| crystal | space group | functional | result | experimental value |
|---|---|---|---|---|
| B3N2Sb | No. 155 | rev-vdW-DF2 | B0 53 GPa | - |
| Ga5IrZr3 | No. 189 | LDA | volume 17 Å3/atom | - |
| In3GaP4 | R3m | HSE | calculated minimum vertical band gap 1.285 eV | In0.75Ga0.25P (P63mc): band gap 1.6 eV (nanostructure, 10 K, photoluminescence assigned to band-to-band emission) |
| Sc2SbBi | P63/mmc | vdW-DF3-opt1 | volume 26 Å3/atom | - |